Calculated properties

We ran r²SCAN+D3(BJ) on Sn3S2Se4 [P3m1, trigonal] and found that its lattice constant a is 3.771 Å, its lattice constant c is 18.39 Å, its density is 5.398 g/cm³ and its mean distance to the nearest neighbour is 2.656 Å.
When Mg3Zr2O7 [Cmc21, orthorhombic] is calculated with r2SCAN, the volume is 11.3 Å³/atom.
When Cd2Zn5S6Se [R3m, rhombohedral] is calculated with SevenNet-l3i5 (machine-learned potential), the bulk modulus is 62 GPa.
When W2MoSi6 [C222, orthorhombic] (-1.5% [100] uniaxial strain) is calculated with PET-OMAD-S (machine-learned potential), the volume is 13.2 Å³/atom.
When rock-salt ZrN [Fm-3m] is calculated with LAK (remark: doubtful: it includes the strain energy of another functional's geometry), the energy of formation is -1.79 eV/atom. Measurements on it find a formation enthalpy of -87 kcal/mol (298 K).
When Ti4CN3 [R-3m] (-0.75% biaxial strain in the (0001) plane) is calculated with GFN1-xTB (tight binding), the volume is 9.3 Å³/atom.
When Zn3TlPAs2 [P-6m2, hexagonal] (-1% (0001) biaxial strain) is calculated with optB88-vdW, the density of states within about 0.2 eV of the Fermi level is 0.413 states/eV per atom, the energy relative to the unstrained cell is 1.154 meV/atom and the mean in-plane stress, positive in tension is -1.243 GPa.
When ordered Mg0.25Zn0.75O [P3m1, trigonal] (-1.5% (0001) biaxial strain) is calculated with PBE, the hole mass (harmonic mean over directions) is 0.792 m_e, the energy relative to the unstrained cell is 3.872 meV/atom and the mean in-plane stress, positive in tension is -3.256 GPa.
We ran GW (G₀W₀@PBE) on InGa2P3 [Cm, monoclinic] (+2.25% [100] uniaxial strain) and found that its calculated smallest direct gap is 1.762 eV.
We ran PBEsol on RuCoSnAl [P4mm] and found that its density of states within about 0.2 eV of the Fermi level is 0.406 states/eV per atom, its spin polarisation near the Fermi level is -8.86 % and its largest spin moment on one atom is 0.355 μB.
We ran PET-OMat-S (machine-learned potential) on a 2D sheet of ordered W0.5Mo0.5Te2 (biaxially strained in plane by +1%) and found that its energy relative to the unstrained cell is 2.221 meV/atom and its mean in-plane stress, positive in tension is 0.941 N/m.
When a 2D sheet of ZnTeO4 (lattice fixed to that of ZnWO4) is calculated with HSE06@PBE, the calculated band gap is 3.65 eV.
When SrNi2Ge2 [I4/mmm, tetragonal] is calculated with MACE-MPA-0 (machine-learned potential), the energy of formation is -0.51 eV/atom.
We ran r²SCAN+D4 on magnesium iodide [P42/nmc, tetragonal] (remark: doubtful) and found that its hole mass (harmonic mean over directions) is 1.750 m_e.
We ran PBEsol on buetschliite (K2CaC2O6) (+4.5% [1-100] uniaxial strain) and found that its lowest optical phonon at the zone centre (negative if imaginary) is 43.42 cm⁻¹, its mean electronic relative permittivity is 2.602 and its long-wavelength refractive index (mean over directions) is 1.613. Experiment gives unstrained K2CaC2O6 (R-3m) a refractive index of 1.453 (at 589 nm, along c).
When ScInAl2N4 [P3m1, trigonal] (pressure: 1.5 GPa) is calculated with PBEsol (remark: without LO-TO splitting), the top optical phonon is 759 cm-1.
When AlBN2 [P3m1, trigonal] (pressure: 8 GPa) is calculated with PBEsol, the lattice constant a is 2.819 Å, the lattice constant c is 4.633 Å, the density is 3.426 g/cm³, the mean distance to the nearest neighbour is 1.628 Å, the shortest distance from N to its first shell of neighbours is 1.508 Å and the longest distance from N to its first shell of neighbours is 1.872 Å.
When ScCrC2 [P63/mmc, hexagonal] is calculated with MS2, the calculated band gap is 0.00 eV.
When InGaAl2O6 [R3, rhombohedral] (+3% [11-20] uniaxial strain) is calculated with r2SCAN, the calculated smallest direct gap is 3.654 eV.
When ordered MnGa0.5Al0.5 [Pmmm, orthorhombic] (spin-restricted) is calculated with r2SCAN (remark: doubtful: it includes the strain energy of another functional's geometry), the energy relative to the ferromagnetic start is 1054 meV per Mn atom.
We ran AM05 on rock-salt palladium hydride (+0.8% (001) biaxial strain) and found that its density of states within about 0.2 eV of the Fermi level is 0.241 states/eV per atom and its mean Fermi velocity is 7.574 10⁵ m/s.
When Y4Al4Ge3Si [Amm2, orthorhombic] is calculated with PBEsol, the longest distance from Ge to its first shell of neighbours is 3.048 Å.
When ordered CdS0.75Se0.25 [P3m1, trigonal] is calculated with HSE06, the calculated smallest direct gap is 1.817 eV.
We ran PBEsol on La2YLuO6 [P3m1, trigonal] (-1.5% (0001) biaxial strain) (remark: doubtful) and found that its hole mass (harmonic mean over directions) is 1.103 m_e.
When Mn3FeGe4 [R3, rhombohedral] (pressure: 6 GPa) is calculated with PBEsol, the net moment is 0.88 μB/atom.
We ran PET-OMat-S+D3(BJ) (machine-learned potential) on cubic indium phosphide [F-43m, cubic] and found that its bulk modulus is 64 GPa. When InP (F-43m) is measured, the bulk modulus is 72.5 GPa.
When BST50 [R3m, rhombohedral] (+0.75% (0001) biaxial strain) is calculated with PET-OMAD-S (machine-learned potential), the energy relative to the unstrained cell is 1.360 meV/atom and the mean in-plane stress, positive in tension is 2.364 GPa.
When Hf3Sn [Fm-3m, cubic] is calculated with PW91 (remark: doubtful: the cell is unstable against strain in DFT), the elastic constant C11 is 88.91 GPa, the elastic constant C12 is 116.4 GPa and the elastic constant C44 is 45.58 GPa.
We ran PBE on CoAgRu2 [P6/mmm, hexagonal] and found that its density is 9.038 g/cm³, its mean distance to the nearest neighbour is 2.512 Å, its lattice constant a is 5.213 Å, its lattice constant c is 8.642 Å and its mean distance from the Ru site to its first shell of neighbours is 2.722 Å.
When Sr3PrMn4O12 [Amm2, orthorhombic] is calculated with PBE+U, the energy of formation is -2.61 eV/atom.
We ran MACE-MPA-0 (machine-learned potential) on Mg2Pd [P6222, hexagonal] and found that its elastic constant C44 is 16.02 GPa, its Poisson's ratio (Hill average) is 0.331, its longitudinal speed of sound in a polycrystal is 4.683 km/s, its transverse speed of sound in a polycrystal is 2.355 km/s and its elastic Debye temperature is 293.1 K.
We ran PBEsol on Al3NP2 [C222, orthorhombic] (-1% [100] uniaxial strain) and found that its volume is 16.4 Å³/atom.